DFT results

Crystal; Symmetry; System; experimental value; Functional; Remark; Result
GaNiSe₂; Fdd2; -; -; DFT (r2SCAN); -; DOS near EF (about ±0.4 eV) 0.712 states/eV per atom
Cu₂GeMnS₄; I-42m; -; -; PET-OMat-S (machine-learned potential); -; bulk modulus K 73 GPa
FeMoV₆; P4/mmm; -; -; DFT (r2SCAN); -; cell volume per atom 13 Å3/atom
AgCoInMg; P-42m; -; -; DFT (PBEsol); -; net spin moment 0.2 μ_B/atom
CaH₆IrNa; P4/nmm; biaxially strained by +1.6% in the (001) plane, cell otherwise fixed; -; DFT-LDA; -; me* 0.53 m0
AgBiSb₂Te₄; Pmmm; -; -; MS-PBEl; doubtful: it includes the strain energy of another functional's geometry; energy relative to the ordered I4/mmm structure -1.103 meV per atom
CsTiS2; R3m; -; -; rVV10; doubtful; "DOS near EF (about ±0.2 eV) 0.483 states/eV per atom; mean Fermi speed 1.761 10⁵ m/s"
CuGeHf; P6₃/mmc; -; -; rVV10; -; DOS near EF (about ±0.2 eV) 0.353 states/eV per atom
Sc3InGa2Al4Sb10; C2; -; -; PET-MAD-S 1.6 (machine-learned potential); -; cell volume per atom 32 Å3/atom
Hg₆S₅Te; P31m; -; -; PET-OMat-S+D3(BJ) (machine-learned potential); without LO-TO splitting; ω_max(Γ) 272 cm⁻¹
Co₉FePd₂; P3m1; at the lattice parameters of FeCo₉Ni₂; -; DFT (PBEsol); -; calculated E_gap 0.0 eV
IrPt₂Ru₃Sn₃Ti₃; Imm2; -; -; hybrid DFT (HSE06); -; calculated E_gap 0.0 eV
Cu₂Se₂TeTi; Imm2; -; -; hybrid DFT (HSE06); -; longest Cu–X distance (X = first-shell neighbor) 2.650 Å
Pb2BiNbO6; C2/m; -; -; OFR2; -; ΔHf -1.8 eV per atom
Au₃Ca₂Cd₂Pd; P3m1; at the lattice parameters of Ca₂PdAu₃In₂; -; LAK; -; DOS near EF (about ±0.2 eV) 0.349 states/eV per atom
NaTi2O4; Imm2; -; NaTi2O4 (Pnma): volume 10.51 Å³/atom (diffraction); SevenNet-l3i5 (machine-learned potential); -; cell volume per atom 12 Å3/atom
C₇H₄Cl₂O; P2₁; -; -; HSE06+D3; -; calculated E_gap 3.8 eV
LuSSeTe₂Y₃; Pm; -; -; MACE-MPA-0 (machine-learned potential); -; cell volume per atom 26 Å3/atom
AlGa₃N₄; P3m1; +1.6% axial strain in the [0001] direction; -; DFT (r2SCAN); -; me* 0.21 m0
rhombohedral CuLaO₃; -; (0001)-plane biaxial strain: -0.5%; unstrained CuLaO3 (R-3c): volume 11.54 Å³/atom (diffraction); vdW-DF-cx; -; cell volume per atom 11 Å3/atom
Zr6CrSb2; P-62m; -; -; OFR2; -; DOS near EF (about ±0.2 eV) 0.903 states/eV per atom
F₂NiPt; R-3m; (0001)-plane biaxial strain: +3.6%; -; PBEsol+DMFT; -; "largest lasting magnetic moment of any d shell in the paramagnetic regime 1.929 μB; maximum equal-time d-shell moment 1.947 μB"
Ag₃GaTe₄; I-42m; -; -; hybrid DFT (HSE06); -; calculated E_gap 0.0 eV
Al₂Co₂NiRu; P3m1; 2.5 GPa; -; DFT (r2SCAN); -; "lattice constant a 4.045 Å; c lattice constant 4.957 Å; theoretical density 7.840 g cm⁻³; nearest-neighbor distance averaged over all atoms 2.441 Å; smallest first-neighbour distance of aluminum 2.462 Å; longest Al–X distance (X = first-shell neighbor) 2.833 Å"
Au₂GeMnSe₄; I-42m; -; -; DFT (r2SCAN); -; ΔHf -0.3 eV per atom
Br₄InNa₂Tl; Imma; -; -; DFT (PBEsol); -; ΔHf -1.2 eV per atom
Co₂NZr₈; C2/m; -; -; DFT (r2SCAN); doubtful: the average over energy may be far from the value at the Fermi level itself, and can even change the other way; DOS near EF (about ±0.4 eV) 0.889 states/eV per atom
RuSb₂U; P4/nmm; -; -; DFT-LDA; -; cell volume per atom 21 Å3/atom
Ba2MnMoO6; Fm-3m; -; a = 8.168 Å (diffraction); DFT (PBEsol); -; "theoretical density 6.755 g cm⁻³; nearest-neighbor distance averaged over all atoms 2.137 Å; lattice constant a 8.004 Å; mean distance between the barium site and the 12 closest atoms 2.830 Å"
AuNb; P4/mmm; (001)-plane biaxial strain: +1%; -; DFT (PBEsol); -; "DOS near EF (about ±0.2 eV) 0.831 states/eV per atom; mean Fermi speed 5.349 10⁵ m/s; strain energy 1.392 meV per atom; average in-plane stress (tensile positive) 1.289 GPa"
B-type O₃Y₂; -; (010)-plane biaxial strain: +3%; -; DFT (r2SCAN); -; "longest Y–X distance (X = first-shell neighbor) 2.838 Å; out-of-plane strain normal to (010) -2.108 %"
Ag₂MgSe₄Zr; I-4; -; -; r²SCAN+D3(BJ); -; cell volume per atom 27 Å3/atom